Computed values

| Crystal | Symmetry | System | Method | Remark | Calculated band gap [eV] | measured |
|---|---|---|---|---|---|---|
| cubic silicon nitride | - | - | HSE06 hybrid DFT | - | 4.77 | band gap 5.05 eV (γ, spinel, direct) |
| orthorhombic zinc germanium nitride (ZnGeN2) | Pmc2_1, no. 26 | - | G0W0 with spin-orbit coupling | - | 2.93 | ZnGeN2 (Pna21): band gap 3.4 eV (photoluminescence) |
| monoclinic AgZn2GaSe4 | Pc, no. 7 | - | DD-RSH-CAM with spin-orbit coupling | - | 2.18 | - |
| monoclinic trifluoramine oxide (NOF3) | P2_1/c, no. 14 | - | HSE06 hybrid DFT | - | 7.68 | - |
| monoclinic MgIn2Se2S2 | P2/m, no. 10 | - | HSE06 hybrid DFT | - | 0.12 | - |
| Cs2MgTiSi2 | P-4m2 | - | HSE06 hybrid DFT | - | 0.49 | - |
| rhombohedral TlPbZrTaO6 | R3m, no. 160 | - | r2SCAN meta-GGA | - | 2.50 | - |
| Cs2KTlF6 | Fm-3m | - | HSE06 hybrid DFT | - | 5.91 | - |
| Cu2Ti3Nb2O12 | P-1 | no spin | HSE06 hybrid DFT | - | 1.62 | - |
| rhombohedral Be2GaF7 | R-3, no. 148 | - | r2SCAN meta-GGA | - | 8.06 | - |
| MgZnAl2Sb2Te2 | P3m1 | - | r2SCAN meta-GGA | - | 0.00 | - |
| tetragonal silver gallium telluride (AgGaTe2) | I-42d, no. 122 | - | DD-r2SCANH with spin-orbit coupling | - | 1.11 | band gap 1.15 eV |
| rhombohedral AgPbZrVO6 | R3m, no. 160 | - | HSE06 hybrid DFT | - | 2.95 | - |
| SbTe2 | P-3m1 | - | r2SCAN+rVV10 | - | 0.00 | - |
| tetragonal Li3La2BiTe2O12 | I4_122, no. 98 | - | HSE06 hybrid DFT | - | 4.67 | - |
| rhombohedral tin diselenide (SnSe2) | R-3m, no. 166 | - | G0W0 with spin-orbit coupling | - | 1.27 | SnSe2 (CdI2 type (C6), P-3m1): band gap 1.0 eV (indirect) |
| tetragonal ZnGa2SnAs4 | I-4, no. 82 | - | HSE06 hybrid DFT | - | 0.85 | - |
| orthorhombic AuIn3Te5 | C222, no. 21 | - | HSE06 hybrid DFT | - | 0.62 | - |
| SmSbS3 | P21/c | - | r2SCAN meta-GGA | 4f levels left out | 1.59 | - |
| Zn3TeO6 | Ia-3 | - | HSE06 hybrid DFT | - | 2.84 | - |
| triclinic CsSbSe4 | P-1, no. 2 | start: r²SCAN | GW (G0W0 from r2SCAN) | - | 2.03 | - |
| hexagonal ZnMoN2 | P6_3mc, no. 186 | - | r2SCAN meta-GGA | - | 0.26 | - |
| rutile hafnium oxide | - | - | DD-RSH-CAM with spin-orbit coupling | - | 6.86 | HfO2 (monoclinic, P21/c): band gap 5.8 eV |
| triclinic Zr4TeO11 | P-1, no. 2 | - | HSE06 hybrid DFT | - | 4.11 | - |